Relaxed structures from a DFT study of B on Zr's site in ZrSiO4 (I41/amd)

They can include metastable forms and reference structures, such as a clean host or a free molecule. Learned potentials proposed many of the starting structures, and made any amorphous part.

A periodic cell (BO168Si42Zr41, charge +3), relaxed in r2SCAN with forces of up to 0.12 eV/Å left:
252
Lattice="-13.2452 0 5.988 -6.6226 -13.2452 0 3.3113 3.3113 14.9701" pbc="T T T"
O -4.664 -8.522 0.408
Si -3.388 -4.998 0.766
O -6.62 -12.707 1.146
O -6.311 -10.225 1.226
B -5.557 -9.079 1.321
O -9.918 -12.789 1.813
O -3.358 -6.228 1.835
O -3.346 -3.766 1.824
Zr -3.294 -1.642 2.234
Si -6.555 -11.547 2.26
Si -6.641 -4.444 2.527
O -5.45 -8.421 2.564
O -5.413 -1.691 2.648
O -1.212 -1.631 2.659
O -7.973 -8.225 2.802
O -12.006 -11.569 3.321
O -7.809 -11.486 3.272
O -7.881 -4.967 3.316
O -5.379 -4.947 3.296
Zr -9.914 -11.571 3.732
Si -6.694 -8.286 3.722
Si -6.618 -1.641 3.744
Zr -10.009 -4.964 3.755
Zr -3.263 -4.944 3.763
O -3.312 -0.429 4.147
O -9.991 -9.49 4.189
O -3.301 -7.064 4.178
O -10.013 -7.036 4.201
O -9.941 -2.885 4.166
O -3.299 -2.866 4.154
O -6.621 -2.944 4.717
O -13.254 -9.479 4.829
O -6.579 -9.491 4.806
O -13.269 -7.053 4.839
O -6.51 -7.049 4.76
O -6.617 -0.446 4.821
O -0.005 -0.418 4.808
Zr -13.225 -11.575 5.242
Zr -6.599 -11.586 5.245
Si -9.927 -1.666 5.239
Si -3.31 -1.643 5.228
Si -9.94 -8.268 5.256
Zr -13.287 -4.961 5.266
Zr -6.627 -5.017 5.324
O -8.698 -11.58 5.637
O -17.75 -11.61 5.661
O -15.312 -11.582 5.674
O -11.14 -11.586 5.66
O -11.182 -4.952 5.677
O -8.728 -4.983 5.661
O -4.521 -4.972 5.658
O -2.085 -4.964 5.663
O -11.148 -8.273 6.338
O -8.688 -8.257 6.287
O -4.51 -8.282 6.328
O -8.7 -1.673 6.302
O -4.539 -1.663 6.29
O -11.148 -1.646 6.311
O -2.094 -1.644 6.305
O -15.419 -8.291 6.361
Si -16.533 -11.596 6.742
Si -9.912 -11.58 6.722
Zr -13.212 -8.268 6.729
Zr -6.593 -8.304 6.736
Si -9.948 -4.965 6.738
Si -3.304 -4.967 6.74
Zr -13.241 -1.639 6.738
Zr -6.619 -1.637 6.746
O -6.625 -3.751 7.143
O -13.236 -10.35 7.161
O -6.606 -10.378 7.155
O -13.271 -6.178 7.17
O -6.624 -6.192 7.157
O -13.269 -3.735 7.166
O 0.012 0.433 7.157
O -6.611 0.45 7.158
O -16.572 -10.362 7.823
O -9.904 -10.36 7.796
O -9.939 -6.181 7.81
O -3.3 -6.182 7.817
O -9.938 -3.742 7.805
O -3.306 -3.744 7.804
O -9.905 0.438 7.819
O -3.293 0.446 7.793
Si -13.227 -11.574 8.231
Zr -9.896 -8.266 8.236
Zr -3.285 -8.281 8.243
Si -13.246 -4.954 8.24
Si -6.626 -4.963 8.228
Zr -9.929 -1.658 8.233
Zr -3.305 -1.644 8.212
Si 0.014 1.648 8.232
Zr -16.386 -8.267 8.331
O -7.814 -8.281 8.643
O -12.03 -1.626 8.646
O -7.835 -1.641 8.643
O -5.402 -1.634 8.641
O -14.397 -8.262 8.681
O -11.984 -8.26 8.659
O -5.383 -8.283 8.655
O -1.22 -1.672 8.667
O -18.606 -11.593 9.327
O -14.448 -11.562 9.304
O -12.008 -11.577 9.3
O -14.468 -4.967 9.311
O -12.027 -4.953 9.31
O -7.844 -4.962 9.293
O -5.404 -4.963 9.286
O 1.231 1.647 9.306
O -1.204 1.652 9.302
Zr -16.521 -11.611 9.75
Zr -9.916 -11.57 9.708
Si -6.602 -8.284 9.727
Zr -9.937 -4.959 9.724
Zr -3.314 -4.959 9.716
Si -0.006 -1.671 9.747
Si -13.242 -1.64 9.73
Si -6.619 -1.635 9.717
Si -13.166 -8.259 9.757
O -3.336 -2.869 10.13
O -3.296 -0.417 10.141
O -16.518 -9.485 10.165
O -9.91 -9.481 10.153
O -3.282 -7.053 10.179
O -9.909 -7.042 10.155
O -9.94 -2.87 10.151
O -9.932 -0.438 10.158
O -13.207 -9.481 10.814
O -6.621 -9.504 10.799
O -6.608 -7.061 10.796
O -13.211 -7.037 10.816
O -13.245 -2.863 10.8
O -6.621 -2.856 10.783
O -0.018 -0.454 10.825
O -6.628 -0.417 10.794
Zr -13.226 -11.566 11.223
Si -9.907 -8.26 11.227
Si -3.292 -8.308 11.211
Zr -13.227 -4.951 11.249
Zr -6.633 -4.963 11.181
Si -9.947 -1.657 11.229
Si -3.326 -1.648 11.181
Zr 0.01 1.651 11.221
Si -16.534 -8.277 11.258
O -8.704 -4.95 11.647
O -4.555 -4.965 11.617
O -4.521 1.697 11.641
O -2.077 1.691 11.642
O -17.752 -11.59 11.657
O -15.314 -11.595 11.655
O -11.144 -4.946 11.662
O -2.12 -4.872 11.701
O 2.091 1.638 11.653
O -4.522 -8.364 12.267
O -15.309 -8.266 12.312
O -11.125 -8.251 12.305
O -8.689 -8.258 12.302
O -11.157 -1.655 12.311
O -2.136 -1.686 12.306
O -8.722 -1.648 12.297
O -4.54 -1.609 12.272
Zr -13.219 -8.264 12.743
Zr -6.596 -8.286 12.716
Si -3.366 -5.116 12.694
Si -9.917 -4.939 12.723
Zr -13.248 -1.653 12.734
Zr -0.012 -1.682 12.739
Zr -6.663 -1.626 12.694
Si -9.912 1.655 12.729
Si -3.299 1.741 12.692
O -6.609 -10.381 13.148
O -6.586 -6.167 13.127
O -6.626 -3.707 13.097
O -13.228 -10.361 13.152
O -13.236 -6.174 13.166
O -13.245 -3.742 13.162
O -6.59 0.441 13.151
O -0.045 0.403 13.17
O -3.316 -6.353 13.644
O -16.533 -10.37 13.793
O -9.917 -10.321 13.8
O -9.902 -6.153 13.805
O -3.628 -3.801 13.838
O -9.898 -3.732 13.811
O -9.913 0.435 13.802
O -3.304 0.508 13.77
Si -6.641 -4.92 14.138
Zr -3.356 -1.476 14.084
Zr -3.282 -8.31 14.154
Zr -9.904 -8.22 14.213
Si -13.238 -4.958 14.242
Zr -9.938 -1.645 14.235
Si -0.003 1.645 14.218
Si -6.608 1.665 14.22
O -7.811 -8.261 14.641
O -7.817 -1.648 14.635
O -14.437 -8.276 14.655
O -11.994 -8.256 14.655
O -5.358 -8.236 14.653
O -12.026 -1.667 14.668
O -5.354 -1.696 14.674
O -1.358 -1.742 14.721
O -5.331 -4.839 15.221
O -3.994 -4.247 15.163
O -14.456 -4.963 15.326
O -12.016 -4.955 15.314
O -7.739 -4.971 15.308
O 1.214 1.649 15.298
O -7.823 1.654 15.298
O -5.376 1.657 15.283
O -1.228 1.659 15.291
Si -13.218 -8.273 15.725
Si -6.589 -8.249 15.714
Zr -9.93 -4.943 15.723
Si -6.611 -1.659 15.722
Zr -9.926 1.653 15.711
Zr -3.307 1.769 15.707
O -16.538 -9.509 16.112
O -9.914 -7.027 16.147
O -3.345 -0.497 16.073
O -9.913 -9.465 16.154
O -9.934 -2.871 16.155
O -9.944 -0.438 16.153
O -13.195 -9.504 16.786
O -13.239 -7.059 16.807
O -6.587 -7.023 16.782
O -13.253 -2.884 16.834
O -6.637 -2.867 16.808
O -6.61 -0.433 16.787
Si -9.915 -8.237 17.226
Zr -13.267 -4.98 17.245
Si -9.963 -1.653 17.227
Zr -6.635 1.655 17.21
Zr -6.625 -4.946 17.284
O -8.743 -4.948 17.641
O -8.713 1.645 17.643
O -4.512 1.617 17.62
O -11.19 -4.946 17.667
O -15.307 -8.372 18.259
O -11.134 -8.262 18.294
O -11.185 -1.671 18.304
O -8.753 -1.645 18.309
Zr -13.226 -8.305 18.715
Si -9.958 -4.951 18.721
Si -9.937 1.633 18.712
O -6.595 2.858 19.129
O -13.288 -6.217 19.161
O -13.389 -3.777 19.25
O -9.949 0.423 19.795
O -9.93 2.846 19.792
Si -13.327 -5.041 20.261
O -12.112 -1.674 20.637

A periodic cell (BO168Si42Zr41, charge +2, atomic moments summing to 0.9 μB), relaxed in r2SCAN:
252
Lattice="-13.2452 0 5.988 -6.6226 -13.2452 0 3.3113 3.3113 14.9701" pbc="T T T"
O -4.616 -8.555 0.431
Si -3.361 -4.981 0.766
O -6.615 -12.7 1.138
O -6.297 -10.227 1.232
B -5.544 -9.083 1.326
O -9.888 -12.795 1.799
O -3.318 -6.229 1.811
O -3.348 -3.757 1.834
Zr -3.286 -1.626 2.223
Si -6.551 -11.548 2.26
O -5.437 -8.43 2.569
O -5.382 -1.475 2.589
Si -6.631 -4.264 2.738
O -1.208 -1.625 2.651
O -7.977 -8.27 2.85
O -12.026 -11.615 3.326
O -7.805 -11.488 3.269
O -7.869 -5.124 3.289
O -5.372 -5.11 3.266
Si -6.612 -1.562 3.628
Zr -9.917 -11.56 3.72
Si -6.684 -8.328 3.722
Zr -9.963 -4.989 3.738
Zr -3.307 -4.949 3.751
O -6.621 -3.148 4.094
O -3.348 -2.858 4.15
O -9.995 -9.518 4.189
O -3.296 -7.066 4.173
O -9.998 -7.032 4.191
O -9.877 -2.877 4.151
O -3.303 -0.422 4.16
O -13.24 -9.487 4.817
O -6.546 -9.527 4.81
O -13.246 -7.054 4.837
O -6.493 -7.122 4.807
O -0.012 -0.421 4.807
O -6.616 -0.581 4.889
Zr -13.222 -11.568 5.232
Zr -6.604 -11.598 5.248
Si -9.929 -8.276 5.221
Zr -13.262 -4.95 5.25
Si -9.894 -1.668 5.235
Si -3.329 -1.641 5.233
Zr -6.629 -5.141 5.294
O -8.699 -11.584 5.642
O -17.739 -11.599 5.662
O -15.299 -11.589 5.674
O -11.152 -11.604 5.664
O -8.703 -4.978 5.668
O -4.541 -4.958 5.664
O -11.163 -4.939 5.668
O -2.104 -4.948 5.659
O -11.131 -8.273 6.324
O -8.679 -8.267 6.272
O -4.503 -8.282 6.331
O -11.123 -1.651 6.303
O -8.662 -1.703 6.303
O -4.567 -1.688 6.296
O -2.112 -1.65 6.313
O -15.392 -8.292 6.351
Si -16.522 -11.598 6.742
Si -9.916 -11.586 6.719
Zr -13.194 -8.252 6.716
Zr -6.591 -8.327 6.748
Si -9.937 -4.959 6.731
Si -3.316 -4.951 6.74
Zr -13.231 -1.63 6.727
Zr -6.615 -1.577 6.855
O -6.619 -3.727 7.069
O -6.607 -10.385 7.162
O -13.231 -10.336 7.152
O -13.263 -6.168 7.161
O -6.619 -6.185 7.173
O -13.262 -3.724 7.158
O 0.006 0.428 7.164
O -6.609 0.476 7.179
O -16.547 -10.372 7.83
O -9.906 -10.365 7.792
O -9.929 -6.178 7.801
O -3.316 -6.17 7.812
O -9.935 -3.738 7.803
O -3.315 -3.731 7.812
O -9.888 0.43 7.811
O -3.303 0.438 7.792
Si -13.224 -11.536 8.242
Zr -9.895 -8.266 8.217
Zr -3.286 -8.27 8.238
Si -13.254 -4.944 8.232
Si -6.623 -4.917 8.211
Zr -9.941 -1.661 8.236
Zr -3.293 -1.642 8.233
Si 0.013 1.642 8.24
Zr -16.376 -8.261 8.321
O -7.815 -8.28 8.64
O -12.028 -1.615 8.643
O -14.387 -8.261 8.673
O -11.977 -8.254 8.653
O -5.384 -8.282 8.653
O -1.221 -1.665 8.672
O -7.834 -1.631 8.68
O -5.402 -1.623 8.682
O -18.599 -11.61 9.323
O -12.004 -11.557 9.304
O -14.444 -11.548 9.31
O -14.477 -4.96 9.302
O -12.032 -4.944 9.297
O -7.843 -4.908 9.278
O -5.405 -4.908 9.281
O -1.208 1.653 9.304
O 1.232 1.656 9.308
Zr -9.915 -11.565 9.711
Si -6.604 -8.269 9.726
Zr -9.941 -4.954 9.72
Zr -3.318 -4.942 9.721
Si -13.244 -1.637 9.723
Zr -16.518 -11.607 9.752
Si -13.16 -8.253 9.752
Si -0.003 -1.66 9.752
Si -6.62 -1.629 9.765
O -9.907 -9.478 10.146
O -9.907 -7.038 10.141
O -9.948 -2.859 10.148
O -3.305 -0.409 10.143
O -16.516 -9.485 10.164
O -3.304 -7.039 10.171
O -3.319 -2.851 10.164
O -9.925 -0.432 10.156
O -13.204 -9.475 10.808
O -6.619 -9.486 10.798
O -13.213 -7.03 10.806
O -6.604 -7.036 10.781
O -13.251 -2.859 10.791
O -6.617 -2.85 10.82
O -6.626 -0.404 10.816
O -0.004 -0.437 10.818
Zr -13.229 -11.563 11.236
Si -9.91 -8.254 11.216
Si -3.296 -8.287 11.211
Zr -13.244 -4.946 11.231
Zr -6.645 -4.947 11.228
Si -9.944 -1.649 11.232
Si -3.318 -1.619 11.218
Zr 0.018 1.666 11.224
Si -16.531 -8.277 11.254
O -11.161 -4.939 11.637
O -8.726 -4.937 11.642
O -4.518 1.688 11.644
O -2.074 1.684 11.643
O -17.757 -11.589 11.658
O -15.321 -11.584 11.654
O -4.546 -4.93 11.659
O -2.106 -4.927 11.666
O 2.103 1.664 11.652
O -15.307 -8.258 12.309
O -4.52 -8.322 12.275
O -11.132 -8.25 12.287
O -8.693 -8.242 12.29
O -11.166 -1.633 12.3
O -8.723 -1.646 12.301
O -4.533 -1.587 12.303
O -2.115 -1.601 12.318
Si -16.54 -11.583 12.73
Zr -13.217 -8.252 12.735
Zr -6.605 -8.252 12.716
Si -3.33 -5.102 12.7
Si -9.947 -4.927 12.716
Zr -13.25 -1.653 12.727
Zr -0.015 -1.662 12.748
Zr -6.649 -1.642 12.732
Si -3.295 1.731 12.696
O -6.594 -10.362 13.141
O -13.245 -10.349 13.145
O -6.632 -6.159 13.122
O -6.632 -3.723 13.137
O -6.61 0.453 13.148
O -13.248 -6.163 13.155
O -13.256 -3.734 13.151
O -0.006 0.428 13.152
O -3.291 -6.295 13.701
O -3.325 -3.654 13.709
O -16.536 -10.36 13.794
O -9.916 -10.306 13.774
O -9.964 -6.15 13.782
O -9.962 -3.708 13.785
O -9.92 0.446 13.805
O -3.303 0.519 13.797
Zr -3.284 -8.277 14.16
Zr -9.91 -8.2 14.203
Si -13.253 -4.948 14.233
Si -6.65 -4.946 14.223
Zr -9.941 -1.639 14.232
Zr -3.343 -1.477 14.179
Si -6.618 1.675 14.214
Si 0.018 1.663 14.208
O -12.008 -8.252 14.64
O -7.811 -8.261 14.627
O -7.827 -1.616 14.64
O -14.447 -8.254 14.652
O -5.357 -8.219 14.651
O -12.035 -1.66 14.66
O -1.315 -1.675 14.71
O -5.371 -1.65 14.671
O -3.435 -3.695 15.073
O -7.924 -4.959 15.233
O -14.476 -4.95 15.307
O -12.044 -4.941 15.315
O -5.492 -4.931 15.33
O -7.83 1.668 15.295
O -5.386 1.679 15.265
O -1.208 1.665 15.27
O 1.234 1.659 15.289
Si -13.224 -8.258 15.718
Si -6.594 -8.252 15.705
Zr -9.94 -4.927 15.726
Si -6.615 -1.636 15.726
Zr -9.924 1.663 15.715
Zr -3.302 1.791 15.667
O -16.537 -9.491 16.117
O -9.912 -9.419 16.095
O -9.949 -2.845 16.148
O -9.937 -7.009 16.156
O -9.946 -0.418 16.155
O -3.331 -0.392 16.212
O -13.227 -9.483 16.785
O -6.653 -7.056 16.795
O -13.228 -7.047 16.802
O -13.263 -2.87 16.84
O -6.697 -2.841 16.798
O -6.581 -0.409 16.788
Si -9.921 -8.235 17.21
Zr -13.253 -4.968 17.233
Zr -6.581 -4.945 17.165
Si -9.955 -1.636 17.228
Zr -6.628 1.673 17.199
O -8.734 -4.942 17.625
O -8.701 1.663 17.644
O -4.526 1.843 17.555
O -11.193 -4.928 17.687
O -15.313 -8.328 18.263
O -11.131 -8.293 18.297
O -11.177 -1.661 18.306
O -8.744 -1.62 18.307
Zr -13.23 -8.3 18.71
Si -9.932 -4.948 18.709
Si -9.924 1.657 18.71
O -6.591 2.872 19.142
O -13.269 -6.215 19.158
O -13.405 -3.772 19.261
O -9.935 0.445 19.793
O -9.915 2.871 19.789
Si -13.306 -5.042 20.261
O -12.085 -1.654 20.637

A periodic cell (BO64Si16Zr15, charge +2, atomic moments summing to 0.9 μB), relaxed in r2SCAN with forces of up to 0.35 eV/Å left:
96
Lattice="6.6226 -6.6226 5.988 6.6226 6.6226 5.988 -6.6226 -6.6226 5.988" pbc="T T T"
O -1.245 -1.413 2.595
O 1.212 -1.414 2.601
Si -0.019 -1.527 3.635
Zr 3.314 1.637 3.747
O -0.025 -3.115 4.096
O 3.228 -2.871 4.101
O 3.311 -0.43 4.18
O -0.051 -0.54 4.886
Si 3.236 -1.68 5.209
Zr 0.009 -5.116 5.295
O -2.063 -4.968 5.677
O 2.081 -4.97 5.672
O -4.511 -4.93 5.666
O 4.524 -4.927 5.668
O 4.609 1.604 5.718
O 2.127 1.663 5.662
O 1.974 -1.731 6.229
O 4.389 -1.772 6.352
O 6.436 -0.986 6.403
Si -3.294 -4.958 6.742
Si 3.308 -4.959 6.747
Zr 6.619 5.17 6.723
Zr -0.01 -1.569 6.832
Si 3.342 1.64 6.753
O 6.609 -5.957 7.12
O -0.008 -3.713 7.106
B 7.417 -2.129 7.075
O 0.001 -6.166 7.181
O 6.852 -3.477 7.163
O 6.603 2.967 7.237
O -3.284 -6.176 7.818
O 3.306 -6.18 7.832
O -3.289 -3.752 7.844
O 3.256 -3.76 7.839
O 3.264 0.414 7.805
O 3.36 2.879 7.808
Zr -3.305 -8.268 8.217
Zr 3.288 -8.27 8.245
Si 0 -4.914 8.221
Si 6.671 -4.768 8.219
Zr 3.343 -1.665 8.255
O 7.724 -1.661 8.472
O -1.226 -8.154 8.711
O 1.205 -8.169 8.711
O -1.208 -1.605 8.702
O 1.209 -1.601 8.654
Si 6.61 2.387 8.726
O 5.228 -1.67 8.877
O -1.196 -4.915 9.332
O 1.191 -4.945 9.338
O 7.853 -4.93 9.318
O 5.431 -4.823 9.274
O 5.381 1.512 9.277
O 7.872 1.55 9.258
Zr 3.32 -4.967 9.731
Si 6.569 -1.657 9.693
Si 0.03 -1.574 9.75
Zr 3.298 1.611 9.732
Zr 9.939 1.649 9.727
Si -0.01 -8.335 9.761
O 3.34 -9.508 10.14
O 3.23 -7.071 10.246
O 3.2 -2.918 10.207
O 9.927 -2.876 10.169
O 9.866 -0.456 10.154
O 3.243 -0.434 10.197
O -0.024 -9.626 10.629
O 6.721 -2.868 10.786
O 0.017 -2.792 10.824
O 6.721 -0.476 10.813
O 0.02 -0.373 10.821
O 0.088 -7.141 11.054
Zr 0.008 -11.52 11.185
Zr 6.63 -4.924 11.223
Zr 0.005 -4.765 11.206
Si 3.294 -1.672 11.237
Si 9.917 -1.658 11.25
Si 3.283 -8.339 11.256
O 4.502 -4.969 11.631
O 2.002 -5.018 11.731
O 4.513 -8.334 12.324
O 4.547 -1.667 12.287
O 8.719 -1.666 12.349
O 2.086 -1.642 12.327
O 11.164 -1.625 12.278
O 2.061 -8.517 12.375
Si 3.29 -4.994 12.73
Zr 6.63 -1.652 12.741
O 6.616 -6.142 13.126
O 6.609 -3.712 13.163
O 3.324 -6.242 13.771
O 3.309 -3.763 13.789
Si 6.614 -4.943 14.224
Zr 3.374 -8.286 14.281
O 5.381 -5.024 15.266
O 7.847 -4.989 15.267

A periodic cell (BO64Si16Zr15, charge +3), relaxed in HSE06 with forces of up to 0.17 eV/Å left:
96
Lattice="6.6226 -6.6226 5.988 6.6226 6.6226 5.988 -6.6226 -6.6226 5.988" pbc="T T T"
O 1.173 -1.66 2.644
O -1.235 -1.632 2.677
Si -0.02 -1.608 3.75
Zr 3.303 1.681 3.745
O 3.337 -2.844 4.13
O 3.284 -0.401 4.099
O 0.007 -2.885 4.758
O 0.004 -0.424 4.839
Si 3.29 -1.602 5.148
Zr 0.02 -4.996 5.316
O -2.076 -4.951 5.674
O 2.13 -4.965 5.675
O -4.517 -4.941 5.656
O 4.568 -4.916 5.682
O 4.585 1.647 5.682
O 2.13 1.675 5.666
O 5.908 -0.941 6.14
O 4.608 -1.514 6.213
O 2.185 -1.664 6.307
Si -3.299 -4.949 6.739
Zr 0.043 -1.63 6.712
Zr 6.603 5.125 6.743
Si 3.345 -4.945 6.759
Si 3.342 1.673 6.75
O -0.009 -6.164 7.149
O 0.035 -3.725 7.145
O 6.595 2.849 7.099
O 6.613 -6.042 7.158
O 6.934 -3.577 7.224
B 7.698 -2.437 7.324
O -3.315 -6.16 7.81
O -3.336 -3.727 7.837
O 3.34 -3.723 7.826
O 3.352 0.455 7.824
O 3.331 2.895 7.824
O 3.341 -6.159 7.86
Zr -3.318 -8.269 8.174
Si 0.006 -4.943 8.212
Zr 3.265 -8.268 8.274
Si 6.671 -4.878 8.272
Zr 3.339 -1.634 8.293
Si 6.626 2.2 8.511
O -1.249 -8.274 8.594
O 7.799 -1.788 8.561
O -1.153 -1.607 8.649
O 1.235 -1.603 8.617
O 1.169 -8.174 8.693
O 5.271 -1.626 8.813
O 1.196 -4.978 9.321
O -1.21 -4.895 9.288
O 5.429 -4.859 9.301
O 5.395 1.706 9.326
O 7.876 1.726 9.312
O 7.854 -4.943 9.356
Si -0.077 -8.397 9.689
Zr 3.325 -4.965 9.745
Si 6.556 -1.652 9.718
Si 0.064 -1.571 9.718
Zr 3.266 1.643 9.736
Zr 9.994 1.679 9.746
O 3.26 -9.509 10.17
O 3.197 -2.895 10.184
O 9.978 -2.839 10.176
O 3.237 -0.429 10.171
O 9.934 -0.427 10.171
O 3.184 -7.084 10.252
O -0.026 -9.64 10.629
O -0.374 -7.107 10.843
O 0.02 -2.793 10.791
O 6.658 -2.846 10.816
O 0.025 -0.394 10.821
O 6.722 -0.42 10.763
Zr -0.019 -4.768 11.104
Zr 0.025 -11.552 11.169
Si 3.27 -1.657 11.226
Si 3.24 -8.339 11.279
Zr 6.626 -4.928 11.255
Si 9.939 -1.632 11.269
O 4.464 -4.976 11.632
O 1.97 -5.047 11.717
O 4.466 -8.293 12.341
O 2.066 -1.637 12.324
O 4.515 -1.644 12.265
O 8.728 -1.64 12.349
O 11.169 -1.613 12.324
O 1.973 -8.511 12.405
Si 3.253 -4.993 12.729
Zr 6.618 -1.649 12.705
O 6.62 -6.177 13.107
O 6.622 -3.74 13.15
O 3.263 -6.218 13.806
O 3.287 -3.766 13.792
Si 6.621 -4.978 14.2
Zr 3.477 -8.24 14.315
O 5.397 -5.04 15.261
O 7.842 -5.019 15.262

A periodic cell (BO64Si16Zr15, charge +2, net moment 1 μB), relaxed in HSE06 with forces of up to 0.13 eV/Å left:
96
Lattice="6.6226 -6.6226 5.988 6.6226 6.6226 5.988 -6.6226 -6.6226 5.988" pbc="T T T"
O -1.262 -1.425 2.6
O 1.183 -1.42 2.593
Si -0.039 -1.536 3.639
Zr 3.314 1.629 3.763
O -0.033 -3.117 4.091
O 3.225 -2.867 4.101
O 3.279 -0.44 4.147
O -0.106 -0.547 4.887
Si 3.213 -1.673 5.221
Zr 0.007 -5.129 5.297
O -2.068 -4.97 5.687
O 2.091 -4.987 5.677
O -4.513 -4.94 5.666
O 4.531 -4.924 5.677
O 2.112 1.663 5.672
O 4.572 1.653 5.684
O 6.534 -0.346 6.029
O 1.883 -1.748 6.154
O 4.335 -1.656 6.341
Si -3.299 -4.96 6.747
Zr 6.617 5.143 6.72
Si 3.314 -4.968 6.756
Zr 0.005 -1.581 6.827
Si 3.332 1.662 6.753
O 6.59 -5.996 7.113
O -0.022 -3.723 7.061
O -0.004 -6.168 7.191
O 6.595 2.954 7.248
O 6.937 -3.572 7.251
B 7.716 -2.45 7.341
O -3.282 -6.169 7.827
O 3.284 -3.768 7.841
O 3.262 0.447 7.817
O 3.361 2.891 7.819
O 3.295 -6.183 7.852
O -3.342 -3.748 7.852
Zr -3.329 -8.27 8.212
Si -0.008 -4.891 8.208
Zr 3.41 -1.659 8.178
Zr 3.279 -8.275 8.252
Si 6.663 -4.887 8.274
O 7.816 -1.796 8.575
O 1.25 -1.6 8.631
O 1.184 -8.255 8.668
O -1.243 -8.249 8.658
O -1.157 -1.609 8.717
Si 6.604 2.389 8.741
O 5.283 -1.669 8.846
O 1.188 -4.867 9.31
O 5.421 -4.885 9.303
O -1.213 -4.844 9.302
O 5.383 1.512 9.3
O 7.86 1.549 9.285
O 7.841 -5.007 9.362
Si -0.038 -8.397 9.7
Zr 3.291 -4.951 9.743
Si 6.569 -1.703 9.728
Si 0.099 -1.561 9.748
Zr 3.301 1.598 9.733
Zr 9.927 1.672 9.74
O 3.325 -9.52 10.165
O 3.239 -2.922 10.206
O 9.951 -2.864 10.173
O 3.27 -0.433 10.186
O 9.915 -0.447 10.165
O 3.155 -7.094 10.275
O -0.019 -9.556 10.731
O -0.021 -6.93 10.704
O 6.682 -2.903 10.817
O 0.048 -2.763 10.84
O 6.731 -0.503 10.818
O 0.05 -0.361 10.817
Zr 0.007 -11.512 11.179
Zr -0.012 -4.743 11.184
Si 3.304 -1.669 11.224
Si 3.259 -8.359 11.281
Zr 6.61 -4.958 11.252
Si 9.931 -1.654 11.259
O 4.48 -4.991 11.64
O 1.996 -5.004 11.708
O 4.542 -1.66 12.287
O 8.725 -1.663 12.344
O 2.096 -1.635 12.321
O 11.167 -1.622 12.293
O 2.008 -8.55 12.426
O 4.477 -8.333 12.356
Si 3.265 -4.998 12.732
Zr 6.621 -1.674 12.729
O 6.602 -6.15 13.145
O 6.6 -3.736 13.15
O 3.297 -6.24 13.785
O 3.28 -3.774 13.797
Si 6.608 -4.944 14.231
Zr 3.471 -8.26 14.331
O 5.385 -4.987 15.286
O 7.831 -4.956 15.285

A periodic cell (BO64Si16Zr15, charge +1), relaxed in HSE06 with forces of up to 0.28 eV/Å left:
96
Lattice="6.6226 -6.6226 5.988 6.6226 6.6226 5.988 -6.6226 -6.6226 5.988" pbc="T T T"
O -1.173 -1.767 2.663
O 1.274 -1.736 2.731
Zr 3.299 1.659 3.747
Si 0.019 -1.701 3.756
O 3.343 -0.415 4.199
O 3.477 -2.833 4.252
O -0.036 -0.486 4.839
O -0.02 -2.884 4.874
Zr -0.004 -4.991 5.245
Si 3.409 -1.596 5.292
O 4.517 -4.992 5.644
O 2.089 -4.895 5.642
O -4.501 -4.989 5.658
O -2.083 -4.956 5.684
O 4.553 1.619 5.652
O 2.107 1.655 5.672
O 2.184 -1.659 6.362
O 4.69 -1.39 6.381
Si 3.311 -4.929 6.715
Zr -0.017 -1.664 6.708
Si 3.332 1.64 6.737
Si -3.306 -4.96 6.754
Zr 6.669 4.946 6.775
O 0.062 -6.181 7.126
O 6.622 -3.897 7.118
O 6.651 2.737 7.116
O -0.031 -3.737 7.186
O 6.331 0.284 7.192
O 6.657 -6.33 7.255
B 5.564 -0.856 7.315
O -3.304 -6.186 7.832
O 3.292 -6.152 7.771
O -3.329 -3.754 7.846
O 3.36 -3.703 7.802
O 3.356 0.412 7.821
O 3.348 2.853 7.805
Zr 3.36 -8.284 8.164
Si 0.026 -4.984 8.221
Si 6.642 -5.025 8.23
Zr -3.253 -8.269 8.286
Zr 3.169 -1.665 8.338
Si 6.574 1.599 8.257
O 1.279 -8.374 8.529
O -1.201 -1.644 8.616
O 5.455 -1.473 8.564
O -1.136 -8.133 8.714
O 1.181 -1.659 8.661
O 7.999 -1.662 8.76
O -1.16 -5.075 9.338
O 5.421 -5.004 9.323
O 1.246 -4.92 9.294
O 7.817 1.579 9.281
O 5.38 1.65 9.333
O 7.841 -5.009 9.35
Si 0.133 -8.456 9.669
Zr 3.359 -4.961 9.705
Si -0.036 -1.635 9.748
Si 6.723 -1.646 9.691
Zr 3.271 1.674 9.75
Zr 9.972 1.66 9.735
O 3.408 -7.03 10.006
O 3.209 -9.47 10.113
O 3.34 -2.856 10.167
O 10.059 -2.886 10.182
O 3.308 -0.454 10.177
O 10.021 -0.432 10.181
O -0.019 -9.727 10.551
O 6.559 -2.875 10.74
O 0.625 -7.229 10.78
O -0.009 -2.893 10.786
O 6.625 -0.451 10.791
O 0.004 -0.469 10.851
Si 3.133 -8.185 11.081
Zr 6.615 -4.976 11.217
Zr 0.032 -4.903 11.168
Si 9.997 -1.658 11.235
Zr 0 -11.561 11.307
Si 3.338 -1.654 11.275
O 1.578 -7.853 11.696
O 2.081 -4.972 11.658
O 4.51 -4.975 11.653
O 8.743 -1.672 12.247
O 4.132 -8.269 12.334
O 2.122 -1.694 12.339
O 11.192 -1.67 12.328
O 4.553 -1.649 12.349
Si 3.301 -4.966 12.744
Zr 6.655 -1.667 12.694
O 6.622 -6.217 13.108
O 6.6 -3.773 13.136
O 3.251 -6.186 13.812
O 3.333 -3.744 13.832
Si 6.618 -5.008 14.215
Zr 3.314 -8.267 14.326
O 5.377 -5.082 15.245
O 7.874 -5.071 15.234
